Formula  Space group  System  Theory  Remark  Result  measured
rhombohedral Sc2BiAlO6  No. 146  -  MACE-MPA-0+D3(BJ) (machine-learned potential)  -  enthalpy of formation -2.95 eV/atom  -
AgCu2Sn  F-43m  -  PW91  -  electronic DOS in a window of about ±0.2 eV centered on the Fermi energy 0.228 states/eV per atom; average Fermi velocity 11.56 10⁵ m/s  -
tetragonal SnSiO4  No. 82  -  optB88-vdW  -  stiffness matrix element C33 35.38 GPa; stiffness matrix element C44 13.44 GPa; νH 0.330; longitudinal sound speed in the polycrystalline material 3.356 km/s; aggregate shear-wave velocity VS 1.692 km/s; Debye characteristic temperature from elastic data 221.7 K  -
Be5Zn  P6/mmm  on the lattice of Be5Sc  GGA-PBE  -  mean nearest-neighbour distance 2.262 Å; average of the 18 shortest interatomic distances from the Zn site 2.781 Å  -
L12 lanthanum tristannide  -  [001] axis strained uniaxially by +0.75%  GGA-PBEsol  -  D_calc 7.741 g cm⁻³; mean nearest-neighbour distance 3.337 Å; min. Sn–1NN distance 3.337 Å; first-shell Sn bond distance (max.) 3.354 Å; mean transverse normal strain -0.251 %  -
cubic KBiTi2O6  No. 225  pressure: 4 GPa  HSE06+D3(BJ)-ATM  -  theoretical lowest direct bandgap 3.350 eV  K0.5Bi0.5TiO3 (alloy, P4mm) at ambient pressure: optical gap = 3.01 eV (ceramic, direct, (αhν)^2 plot, UV-visible Tauc plot)
wurtzite copper(I) iodide  No. 186  -  HSE  -  theoretical bandgap 2.67 eV  CuI (F-43m): band gap = 3.1 eV (approximate value)
O3-nickel dioxide  -  -  PET-OMat-S+D3(BJ) (machine-learned potential)  -  stiffness matrix element C11 297.5 GPa; stiffness matrix element C12 42.12 GPa; stiffness matrix element C13 14.09 GPa; stiffness matrix element C33 24.32 GPa; stiffness matrix element C44 -2.98 GPa  -
rutile MoO2  P42/mnm  at 5 GPa  GGA-PBE  -  a-axis lattice constant 4.626 Å; lattice parameter c 3.181 Å; D_calc 6.241 g cm⁻³; mean nearest-neighbour distance 1.994 Å; average of the 6 shortest interatomic distances from the Mo site 2.025 Å  MoO2 (P42/mnm) at ambient pressure: a = 4.847, c = 2.814 Å (diffraction); MoO2 (monoclinic, P21/c) at ambient pressure: density = 6.44 g/cm³
trigonal Ga3AlN4  No. 156  pressure: 5 GPa  HSE06@PBE  -  theoretical lowest direct bandgap 3.867 eV  Ga3AlN4 (alloy, P63mc): band gap = 3.95 eV (film, 106 nm, 300 K, spectroscopic ellipsometry)
ReHfTe4  P3m1  -  r2SCAN+rVV10  doubtful: it includes the strain energy of another functional's geometry  enthalpy of formation -0.34 eV/atom  -
orthorhombic BaSrRu2O6  No. 51  33% unlike-species pairs, Pmma ordering  GGA-PBE  doubtful: it includes the strain energy of another functional's geometry  relative energy vs. Imm2 ordering -3.513 meV/atom  -
hexagonal ScAg2  No. 191  pressure: 3 GPa  vdW-DF-cx  without LO-TO splitting  maximum zone-center phonon frequency (no LO-TO splitting) 198 1/cm  -
cubic Ta2MoCd  No. 225  -  r2SCAN+SOC  doubtful: the gap is so narrow that the bands may be crossed or inverted  theoretical lowest direct bandgap 0.106 eV  -
GaAl2N3  Cm  -3.6% uniaxial strain along [100]  HSE06@PBE  -  theoretical lowest direct bandgap 4.483 eV  GaAl2N3 (alloy, P63mc): band gap = 4.87 eV (film, optical transmittance and reflectance)
ZrSe2  Pca21  -  HSE03  -  theoretical lowest direct bandgap 1.363 eV  ZrSe2 (P-3m1): smallest direct gap = 1.61 eV
cubic zinc fluoride  No. 225  -  GW (G₀W₀@PBE)  -  theoretical bandgap 5.82 eV  ZnF2 (P42/mnm): band gap = 7.0 eV
tetragonal Hf2Au  No. 139  keeping the Hf2Cu lattice  AM05  -  electronic DOS in a window of about ±0.2 eV centered on the Fermi energy 0.332 states/eV per atom; average Fermi velocity 5.563 10⁵ m/s  -
orthorhombic SrCa  No. 51  -  PET-OMat-S (machine-learned potential)  -  Voigt–Reuss–Hill shear modulus 5.72 GPa; Hill Young's modulus EH 15.07 GPa; νH 0.317; longitudinal sound speed in the polycrystalline material 3.119 km/s; aggregate shear-wave velocity VS 1.614 km/s; Debye characteristic temperature from elastic data 147.7 K  -
trigonal ZrSnSSe3  No. 156  -2.4% biaxial strain parallel to (0001)  HSE06@PBE  -  theoretical lowest direct bandgap 1.661 eV  -
trigonal PbSiCSn  No. 156  -  PET-OMat-S (machine-learned potential)  -  lowest zone-centre optic mode frequency (negative when imaginary) 20.10 1/cm  -
trigonal TaWN2  No. 156  -  PET-OMAD-S (machine-learned potential)  -  average volume per atom 12.2 Å³/atom  -
SrCaTi2O6  P4/mmm  -  r²SCAN  doubtful: it includes the strain energy of another functional's geometry  enthalpy of formation -3.44 eV/atom  -
trigonal CrTiNbN3  No. 164  0% unlike-species pairs, P-3m1 ordering  GGA-PBE  -  electronic DOS in a window of about ±0.4 eV centered on the Fermi energy 0.424 states/eV per atom; spin polarization P close to the Fermi level -1.42 %; maximum spin magnetic moment on a single atom 2.546 μ_B  -